Within rev-vdW-DF2, Ti4MoC5 in #166 (uniaxial strain ∥ [0001]: +1.5%) is found to have a calculated bandgap of 0.0 eV.
defect chalcopyrite CdGa2Se4 in #82 ((110) plane strained biaxially by +1.5%) was studied in PBEsol, where its calculated bandgap equals 1.3 eV. Measurements on unstrained CdGa2Se4 (defect chalcopyrite, I-4) find a band gap of 2.43 eV (298 K).
Within HSE06, CaMgAsI in #25 is found to have a calculated bandgap of 1.8 eV.
GaScO3 in R3 was studied in r²SCANh, where its calculated bandgap equals 5.5 eV.
ordered W0.5Mo0.5S2 in #187 ((0001) plane strained biaxially by +2%) was studied in GW (G0W0@PBE), where its calculated bandgap equals 1.1 eV. Measurements on unstrained W0.5Mo0.5S2 (alloy, P63/mmc) find a band gap of 1.4 eV (photoluminescence at ambient conditions).
PdZnAl4 in #97 ((100) plane strained biaxially by +1.2%) was studied in PBE, where its calculated bandgap equals 0.0 eV.
ordered InAs0.5Sb0.5 in #156 ((0001) plane strained biaxially by +1%) was studied in HSE06, where its calculated bandgap equals 0.0 eV. In experiments on InAs0.5Sb0.5 (alloy, zinc blende, F-43m), the band gap is 0.11 eV (film, 5 K, magneto-infrared transmission).
Within HSE06@PBE, Li3As in #194 is found to have a calculated bandgap of 1.2 eV.
Within PBEsol, ZnS in #186 ((0001) plane strained biaxially by -2%) is found to have a calculated bandgap of 2.1 eV. In experiments on unstrained ZnS (sphalerite, F-43m), the band gap is 3.7 eV (0 K).
TiRu in Pm-3m (on the lattice of TiCo) was studied in TPSS, where its calculated bandgap equals 0.0 eV. Measurements on unstrained TiRu (B2, Pm-3m) find a band gap of 0 eV (a metal, no gap).
Within HSE06, In5GaN6 in #156 is found to have a calculated bandgap of 0.9 eV.
Within HSE06, ZrO2 in #137 is found to have a calculated bandgap of 5.7 eV. In the lab, it shows a band gap of 5.8 eV (tetragonal).
Within HSE06, InVC2 in #186 is found to have a calculated bandgap of 1.2 eV.
Within r2SCAN, TaPtSe4 in P2/m (on the lattice of TaPtS4) is found to have a calculated bandgap of 0.0 eV.
Within GW (G0W0@LDA), SrSnO3 in #221 (cell parameters taken from SrTiO3) is found to have a calculated bandgap of 5.4 eV. Measurements on SrSnO3 (Pnma) find an optical gap of 3.88 eV (298 K, direct allowed, undoped sample, UV-visible absorption).
Within PBEsol, ordered Ga0.8In0.2N in #166 ((0001) biaxial strain, ε∥ = +1%, ε⊥ = 0) is found to have a calculated bandgap of 0.3 eV. Experimentally, Ga0.8In0.2N (alloy, P63mc) has a band gap of 2.58 eV (film, 51 nm, band-edge photoluminescence peak).
Within PBE, BaCaRuO4 in #107 ((001) plane strained biaxially by -3%) is found to have a calculated bandgap of 0.0 eV.
Within r2SCAN, hcp Ag in #194 ((0001) plane strained biaxially by -1.2%) is found to have a calculated bandgap of 0.0 eV. Experimentally, unstrained Ag (Fm-3m) has a band gap of 0 eV (a metal, no gap).
ordered Ge0.75Si0.25 in #115 was studied in HSE06, where its calculated bandgap equals 0.8 eV.
Within r²SCAN+rVV10, ordered WS0.75Se1.25 in #6 is found to have a calculated bandgap of 0.9 eV.
Within PBE, ordered In0.5Al0.5P0.5Sb0.5 in #160 (remark: doubtful: the gap is so narrow that the bands may be crossed or inverted) is found to have a calculated bandgap of 0.1 eV.
GeAl in #65 was studied in rev-vdW-DF2, where its calculated bandgap equals 0.0 eV.
Within MS2, Ti3Nb in #221 is found to have a calculated bandgap of 0.0 eV. In the lab, Ti3Nb (phase not stated) shows a band gap of 0 eV (a metal, no gap).
Within PBE0, CuAu-I-type GaAs0.5Sb0.5 ((001) plane strained biaxially by +1.2%) (remark: doubtful: the run may have ended in a false, metastable or unconverged electronic or spin state) is found to have a calculated bandgap of 0.2 eV. Experimentally, unstrained GaAs0.5Sb0.5 (alloy, F-43m) has a band gap of 0.81 eV.
WZrS2Se2 in #6 was studied in optB88-vdW, where its calculated bandgap equals 0.0 eV.
A two-dimensional structure of ordered WSe1.5S0.5 (strained +1.2% along both in-plane axes) was studied in HSE06@PBE, where its calculated bandgap equals 2.0 eV.
Within GW (G0W0@PBE), B1 BaSe is found to have a calculated bandgap of 3.1 eV. In experiments on it, the band gap is 3.58 eV.
Within HSE06@PBE, In2Al3NP4 in #8 ((010) plane strained biaxially by +2%) is found to have a calculated bandgap of 1.0 eV.
Within HSE06@PBE, corundum-type In2O3 ((11-20) plane strained biaxially by +1%) is found to have a calculated bandgap of 2.6 eV. Experiment gives unstrained In2O3 (corundum type, R-3c) a band gap of 3.0 eV (approximate).
MgZnNF in #187 ((0001) plane strained biaxially by -3%) was studied in HSE06, where its calculated bandgap equals 0.9 eV.
layered LiCoO2 in R-3m was studied in GW (G0W0@PBE), where its calculated bandgap equals 1.8 eV.
hexagonal close-packed Li was studied in RPBE+D3, where its calculated bandgap equals 0.0 eV. When Li (phase not stated) is measured, the band gap is 0 eV (a metal, no gap).